DFT results

PBE+D3(BJ) gives ZrSnS4 (P-3m1) an elastic stiffness c33 of 38.21 GPa and an elastic stiffness c44 of 11.41 GPa.
GGA-PBEsol predicts that hexagonal La2O3 (remark: without LO-TO splitting) has a maximum zone-center phonon frequency (no LO-TO splitting) of 439 1/cm. Experiment gives it a highest zone-centre phonon of 408 cm⁻¹ (single crystal, Raman spectroscopy).
MEAM (force field) predicts that beta-AlCo (+2.25% uniaxial strain along [001]) has a min. optical phonon freq. at Γ (imag. as negative) of 285.8 1/cm.
PET-OMat-S (machine-learned potential) gives B2 AuLu (Pm-3m) (-3% biaxial strain in the (111) plane, other dimensions held) an energy difference ΔE with respect to the unstrained lattice of 28.49 meV per atom and a mean in-plane normal stress in the tension-positive convention of -7.512 GPa.